Simulation summary

| compound | symmetry | system | method | result | measured |
|---|---|---|---|---|---|
| Mg3N9Ti4V2 | I41/a | treated as non-magnetic | DFT (r2SCAN) | formation energy -1.52 eV/atom | - |
| AlBaH2P | Pnma | - | r2SCAN+rVV10 | mass per unit volume 2.90 g/cm3; energy above the convex hull of competing phases 74 meV per atom; cohesive energy E_c 3.52 eV/atom | - |
| La4Mg3Al | Im-3m | - | DFT (r2SCAN) | cell volume per atom 30.3 Å^3/atom | - |
| MnPZr | Pnma | - | DFT (r2SCAN) | K_0 159 GPa | - |
| ordered AgI0.75Br0.25 | I4/mmm | - | r2SCAN+rVV10 | cell volume per atom 26.9 Å^3/atom | - |
| TcO(SO4)·H2O | C2/m | - | DFT (r2SCAN) | cell volume per atom 11.8 Å^3/atom | - |
| MgIn2Ga | P4/nmm | - | DFT (PBE) | mass per unit volume 5.68 g/cm3; energy above the convex hull of competing phases 28 meV per atom; cohesive energy E_c 2.23 eV/atom; D(E_F) 0.43 per eV per atom | - |
| Cs2ILaO6 | P63mc | - | hybrid DFT (HSE06) | theoretical minimum vertical gap between the valence and conduction bands 4.25 eV | - |
| LiO4SbZn | Imma | - | hybrid DFT (HSE06) | theoretical band gap 3.49 eV | - |
| ZrIBr | Pmma | - | r2SCAN+D4 | formation energy -1.26 eV/atom | - |
| AlRe2Ru2V3 | R-3m | - | DFT (r2SCAN) | formation energy -0.53 eV/atom | - |
| calcium cyanamide | R-3m | - | r2SCAN+rVV10 | cell volume per atom 14.3 Å^3/atom | volume 14.54 Å³/atom (diffraction) |
| lithium orthoantimonate | Cmmm | - | DFT (r2SCAN) | K_0 98 GPa | - |
| lutetium oxyfluoride | I41md | - | DFT (r2SCAN) | formation energy -3.93 eV/atom | - |
| Cs2F9Tl7 | P3 | - | hybrid DFT (HSE06) | theoretical band gap 4.27 eV | - |
| LaWO3 | Pnma | - | DFT (r2SCAN) | mass per unit volume 9.37 g/cm3; energy above the convex hull of competing phases 354 meV per atom; cohesive energy E_c 6.68 eV/atom | - |
| Co4Ga2MoZr | P4/mmm | - | DFT (r2SCAN) | cell volume per atom 13.2 Å^3/atom | - |
| F3NaV | Fddd | - | r2SCAN+rVV10 | formation energy -3.00 eV/atom | - |
| BeLiN | Pnma | - | hybrid DFT (HSE06) | cell volume per atom 8.6 Å^3/atom | BeLiN (P21/c): volume 8.58 Å³/atom (diffraction) |
| Cr2PtZn | P4/mmm | - | DFT (PBE) | formation energy -0.17 eV/atom | - |
| LaLiPbPd | F-43m | - | DFT (PBE) | magnetic moment per atom 0.00 Bohr magnetons per atom | - |
| ordered ZrTe0.5Se0.5 | R3m | - | DFT (r2SCAN) | mass per unit volume 7.24 g/cm3; energy above the convex hull of competing phases 217 meV per atom; cohesive energy E_c 5.12 eV/atom; D(E_F) 0.51 per eV per atom | - |
| Al2SrTe4 | I422 | - | hybrid DFT (HSE06) | magnetic moment per atom 0.00 Bohr magnetons per atom | - |
| Cs2NaLuCl6 | P-3m1 | - | r2SCAN+rVV10 | cell volume per atom 30.1 Å^3/atom | - |
| CdCs2GeI6 | Pm | - | hybrid DFT (HSE06) | theoretical minimum vertical gap between the valence and conduction bands 2.05 eV | - |
| AgNiCl4 | P2/m | - | r2SCAN+U+rVV10 | cell volume per atom 21.6 Å^3/atom | - |
| rubidium tetrachlorocuprate | Cmce | - | r2SCAN+rVV10 | mass per unit volume 3.24 g/cm3; energy above the convex hull of competing phases -6 meV per atom; cohesive energy E_c 3.27 eV/atom | - |
| La2Ni5H8 | P321 | - | DFT (PBEsol) | mass per unit volume 6.50 g/cm3; D(E_F) 0.30 per eV per atom | - |
| AcLiSi | P63/mmc | - | DFT (r2SCAN) | K_0 53 GPa | - |
| barium fluoride | P21/m | - | hybrid DFT (HSE06) | formation energy -3.98 eV/atom | BaF2 (fluorite type, Fm-3m): formation enthalpy -287 kcal/mol (298 K) |
| K2RuBr6 | I4/mmm | - | DFT (r2SCAN) | mass per unit volume 3.92 g/cm3; energy above the convex hull of competing phases -51 meV per atom; cohesive energy E_c 2.91 eV/atom | - |
| HfTiSe4 | P2/m | - | HSE06+D3 | theoretical minimum vertical gap between the valence and conduction bands 0.42 eV; mass per unit volume 6.81 g/cm3; energy above the convex hull of competing phases 19 meV per atom | - |